Computed values

PBEsol run on La₃Ru₂Sn₇ (P2/m), neutral lanthanum vacancy (next to 4 Ru and 10 Sn), periodic cell with 24 atoms finished: electronic density of states near the Fermi level (within about 0.4 eV) = 0.613 states/eV per atom
r²SCAN run on (100) Ca₂CuPd₂ surface (Fdd2), slab thickness = 7.2 Å finished: average distance from each atom to its closest neighbor = 2.659 Å, z_max − z_min of the slab's atomic positions = 6.391 Å, closest atom–atom distance = 2.449 Å
r²SCAN run on AgAl (Fd-3m) finished: unit cell dimension a = 8.081 Å, density = 6.790 g/cm³, average distance from each atom to its closest neighbor = 2.857 Å, closest atom–atom distance = 2.857 Å
HISS run on CN₂Nb₃ (P-6m2), oxygen dopant on a nitrogen site (site 2 of 3), 1 in every 16 substituted finished: electronic density of states near the Fermi level (within about 0.4 eV) = 0.280 states/eV per atom
LDA run on (110) Ag₅Al₂ surface (I4/mmm), slab thickness = 10.8 Å (remark: doubtful: it includes the strain energy of another functional's geometry) finished: surface energy σ = 1.34 J m-2
HSE06 run on Al₃Ga₅N₄P₄ (Pm), sulfur dopant on a phosphorus site (site 2 of 4), 1 in every 8 substituted finished: computed energy separation between the highest filled and lowest empty states = 0.000 eV
PBEsol run on CoMoPt₁₄ (P4/mmm), neutral platinum vacancy (site 3 of 5), periodic cell with 32 atoms (remark: doubtful) finished: total spin moment ms of the cell = 6.372 Bohr magnetons
HSE06 run on As₃B₂Ga₄Sb₃ (P3m1), tin dopant on a gallium site (site 2 of 4), 8.33% Sn-doped finished: computed largest Eg near the Fermi energy = 0.230 eV, computed energy separation between the highest filled and lowest empty states = 0.000 eV
r²SCAN run on Zr3Ti2NbNi9 (Cm) finished: formation energy per atom = -0.25 eV per atom
PBEsol run on (010) AsGa₃In₂P₄ surface (Cm), slab thickness = 6.0 Å finished: electron affinity = 4.87 eV
r²SCAN run on Mg2Hg6SeSTe6 (Pm) finished: formation energy per atom = -0.45 eV per atom
PET-OMat-S (machine-learned potential) run on (101) B₂C₂Sm surface (P4/mbm), slab thickness = 6.1 Å finished: surface energy σ = 1.81 J m-2
PET-OMat-S (machine-learned potential) run on Ge₂SnYb₂ (P4/mbm), neutral antisite germanium on the tin sublattice, 30-atom simulation cell, with respect to the elemental phases finished: E_form = 0.12 eV
SevenNet-0 (machine-learned potential) run on Au₂RhSc (I4/mmm) (remark: doubtful: it relaxed to a cell whose proportions differ from the given one's by over 8%) finished: compression modulus = 134 GPa
HSE06 run on (0001) OSc₆Sn₂ surface (P-3m1), slab thickness = 15.3 Å (remark: doubtful: it includes the strain energy of another functional's geometry) finished: surface energy σ = 1.25 J m-2
r2SCAN+D3(BJ) run on WMoS3Te (R3m), Bi substituting for Te, 1 in 4 (remark: doubtful: the moment doesn't fit the electron count, so bands are partly filled on this k-mesh) finished: total spin moment ms of the cell = 0.625 Bohr magnetons, maximum atom-resolved spin moment = 0.100 Bohr magnetons
r2SCAN+D3(BJ) run on Al₄Cl₄S₃Se (P3m1) (remark: doubtful) finished: harmonic average of the effective mass of holes over crystal directions = 1.358 m0
HISS+SOC run on (110) zinc blende BePo surface (F-43m), slab thickness = 8.2 Å finished: electron affinity = 3.02 eV
MACE-MPA-0 (machine-learned potential) run on C₆CoCs₂LiN₆ (Fm-3m), neutral nitrogen vacancy, 32-atom simulation cell, with respect to the elemental phases finished: E_form = 4.02 eV
r²SCAN run on BaSnZn (P6₃/mmc) finished: unit cell dimension a = 4.692 Å, lattice parameter c = 9.976 Å [expt.: a = 4.699, c = 9.843 Å (diffraction)]
r²SCAN run on Sb₂SnTi₆, (10-10)-oriented slab, about 12 Å thick, orientation given in the ordered crystal's axes, with zirconium in place of the outermost titanium (remark: doubtful: the cells may be in different spin or electronic states, so their differences needn't come from the stated change) finished: electronic density of states near the Fermi level (within about 0.2 eV) = 0.673 states/eV per atom
HSE03 run on (010) BGa₄NP₄ surface (Cm), slab thickness = 3.6 Å (remark: doubtful: it includes the strain energy of another functional's geometry) finished: surface energy σ = 0.44 J m-2
PET-OMAD-S (machine-learned potential) run on LaMgPdSi₂ (I-4m2), neutral hydrogen at an interstitial site, 25-atom simulation cell, with respect to the elemental phases (remark: doubtful: a label or description may not fit the structure that was computed) finished: E_form = 0.14 eV
r2SCAN+rVV10 run on (100) H₅NiSr₂ surface (I4mm), slab thickness = 7.8 Å finished: electronic density of states near the Fermi level (within about 0.2 eV) = 0.308 states/eV per atom